Simulation summary

orthorhombic Ru$_{3}$Mo (Imm2), +1.5% uniaxial strain along [001]; PET-OMat-S (machine-learned potential); volume: 14.3 Å³/atom
CsCl-type ruthenium monosilicide, -1.5% uniaxial strain along [001]; PBEsol; volume: 12.3 Å³/atom
trigonal Fe$_{3}$LaBa$_{2}$O$_{9}$ (P$\bar{3}$m1), -2% uniaxial strain along [11-20]; LDA; volume: 11.1 Å³/atom
PbSe (Cmcm), at 3 GPa; rev-vdW-DF2; volume: 26.8 Å³/atom [experimental value: PbSe (Fm-3m) at ambient pressure: volume 28.45 Å³/atom (120 K, diffraction)]
Ir2Pd (I4/mmm), -4.5% uniaxial strain along [001]; SCAN; volume: 13.8 Å³/atom
orthorhombic barium metaplumbate (Imma), -1% uniaxial strain along [100]; PET-OMat-S+D3(BJ) (machine-learned potential); volume: 16.1 Å³/atom [experimental value: unstrained BaPbO3 (Imma): volume 15.44 Å³/atom (diffraction)]
AuAgZn6 (R-3m), at 5 GPa; PBE; volume: 14.8 Å³/atom
tetragonal Bi$_{2}$TaK$_{3}$O$_{9}$ (P4/mmm); PET-OMat-S (machine-learned potential); volume: 14.8 Å³/atom
trigonal NbSbCl (P3m1); PBE+D3(BJ); volume: 21.5 Å³/atom
tetragonal Ni$_{2}$Co$_{3}$Si$_{10}$ (I4/mmm), -2.4% biaxial strain in the (110) plane; PBE; volume: 12.7 Å³/atom
tetragonal Al$_{4}$Ni$_{3}$Pt (P4/mmm); PBEsol; volume: 12.4 Å³/atom
Ba2CuTe3 (P-6), at 2 GPa; PBE; volume: 44.3 Å³/atom
rhombohedral ordered GaP$_{0.5}$As$_{0.5}$ (R3m), R3m order with 38% unlike pairs; PBE; volume: 22.3 Å³/atom
hexagonal molybdenum phosphide (P6$_{3}$/mmc), +1.5% biaxial strain in the (10-10) plane; PBEsol; volume: 14.4 Å³/atom [experimental value: unstrained MoP (P-6m2): volume 14.35 Å³/atom (diffraction)]
tetragonal Zr$_{2}$AlNaO$_{6}$ (P4/mmm); PBEsol; volume: 13.2 Å³/atom
orthorhombic TaTiSiGe (Pmmm), +2% uniaxial strain along [100]; PET-OMAD-S (machine-learned potential); volume: 15.5 Å³/atom
BaAl2SnO6 (P4/mmm), at 1.5 GPa; AM05; volume: 10.8 Å³/atom
trigonal ordered In$_{0.5}$Ga$_{0.5}$P (P3m1), +4.5% biaxial strain in the (0001) plane; r2SCAN; volume: 24.6 Å³/atom
trigonal In$_{2}$Ti$_{4}$CN (P$\bar{3}$m1), +1.5% uniaxial strain along [11-20]; MACE-MPA-0 (machine-learned potential); volume: 15.0 Å³/atom
cubic AlCoMnSi (F$\bar{4}$3m), +0.75% uniaxial strain along [111]; vdW-DF-C09; volume: 11.1 Å³/atom
tetragonal Ti$_{2}$ZrPb$_{3}$O$_{9}$ (P4mm); PBE; volume: 14.4 Å³/atom
delafossite LaCuO2 (R-3m); PBEsol; volume: 17.7 Å³/atom [experimental value: volume 18.10 Å³/atom (diffraction)]
rhombohedral Hf$_{2}$CN (R$\bar{3}$m), -0.75% uniaxial strain along [0001]; PBEsol; volume: 11.8 Å³/atom
tetragonal AgO$_{4}$I (I$\bar{4}$2m), +1.6% biaxial strain in the (001) plane; PBE+D3(BJ); volume: 16.6 Å³/atom [experimental value: unstrained AgO4I (I41/a): volume 14.51 Å³/atom (diffraction)]
orthorhombic MnInSrO$_{4}$ (Pnma); PBE+U; volume: 16.1 Å³/atom
CdSnSi2O7 (C2), -1.5% biaxial strain in the (001) plane; MACE-MPA-0 (machine-learned potential); volume: 12.2 Å³/atom
rhombohedral TaHfCN (R3m); PET-MAD-S 1.6 (machine-learned potential); volume: 11.5 Å³/atom
rhombohedral In$_{4}$C$_{2}$Sn (R3m), +4.5% biaxial strain in the (0001) plane; rev-vdW-DF2; volume: 23.2 Å³/atom
D022 TaAl3 (I4/mmm), -1% uniaxial strain along [001]; vdW-DF-C09; volume: 15.7 Å³/atom [experimental value: unstrained TaAl3 (I4/mmm): volume 15.75 Å³/atom (293 K, diffraction)]
Y2AgO4 (I4/mmm), at 4 GPa; PET-OMAD-S (machine-learned potential); volume: 12.7 Å³/atom
tetragonal RuZrSr$_{2}$O$_{6}$ (I4/m); SevenNet-0 (machine-learned potential); volume: 13.5 Å³/atom
tetragonal Zr$_{2}$SrBaO$_{6}$ (P4/mmm), at 4 GPa; rigid-ion Morse (force field); volume: 14.3 Å³/atom